Computed values

HSEsol gives monoclinic vanadium tungsten oxide VWO4 in P2/c, no. 13 a V/N of 11 Å3/atom. r2SCAN gives a (311)-oriented surface of cubic ScOs2Ga intermetallic in Fm-3m, no. 225 a surface energy per unit area of 1.1 J/m². r2SCAN predicts that cubic ordered GaAs0.875P0.125 in F-43m, no. 216 has a mass density of 5.15 g cm⁻³, an E_compound − E_competing phases of 3 meV/atom and a cohesive energy per atom of 3.35 eV/atom. r2SCAN+U gives monoclinic Na3SrFe2(PO4)3 in C2/c, no. 15 a mass density of 3.59 g cm⁻³ and an E_compound − E_competing phases of 30 meV/atom. HSE06 gives orthorhombic strontium tantalum niobium oxide SrTaNbO4 in Pmc21, no. 26 a V/N of 13 Å3/atom. In the lab, AlH3 (R-3c) shows an optical gap of 3.72 eV (powder, UV-vis diffuse reflectance absorption edge). HSE06 gives alpha-alane (AlH3) a theoretical smallest direct band-gap energy E_g,dir of 3.59 eV. HSE06 gives Cd2TeS in P-4m2 a theoretical energy band gap of 1.4 eV. r2SCAN+rVV10 predicts that triclinic indium titanium selenide In2TiSe5 in P-1, no. 2 has a heat of formation of -0.8 eV/atom. r2SCAN+rVV10 predicts that the (001) monoclinic BiRh2AsTe2 surface in P21, no. 4 has an IP of 4.7 eV. DD-r2SCANH with spin-orbit coupling gives orthorhombic YF3 a smallest vertical gap relative to the band gap E_g, both from DD-r2SCANH of 0.00 eV. r2SCAN gives orthorhombic magnesium cobalt boride MgCoB4 in Pbam, no. 55 a mass density of 4.18 g cm⁻³, an E_compound − E_competing phases of -5 meV/atom, a cohesive energy per atom of 5.43 eV/atom and a density of states at the Fermi level of 0.12 per eV per atom. r2SCAN+rVV10 gives α-LaS2 a theoretical energy band gap of 0.8 eV. In the lab, VO(AsO4) (P21/c) shows a volume of 11.92 Å³/atom (298 K, diffraction). r2SCAN+U gives tetragonal VO(AsO4) in P4/n, no. 85 a V/N of 12 Å3/atom. r2SCAN+rVV10 predicts that orthorhombic cesium rubidium indium arsenide CsRb2InAs2 in Ibam, no. 72 has a mass density of 4.16 g cm⁻³, an E_compound − E_competing phases of 27 meV/atom and a cohesive energy per atom of 2.44 eV/atom. r2SCAN+rVV10 gives PbLuMn2Te8 in P4mm a largest atomic magnetic moment of 4.17 μ_B, a magnetisation μ_0M of 0.00 T, a Fermi-level spin polarization magnitude of 0.00 % and a FM stabilisation energy against the most favourable competing order of -389 meV per magnetic atom. Experiment gives SrWO4 (I41/a) a bulk modulus of 64 GPa. r2SCAN+U predicts that monoclinic strontium tungsten oxide SrWO4 in P21/c, no. 14 has a compression modulus of 88 GPa.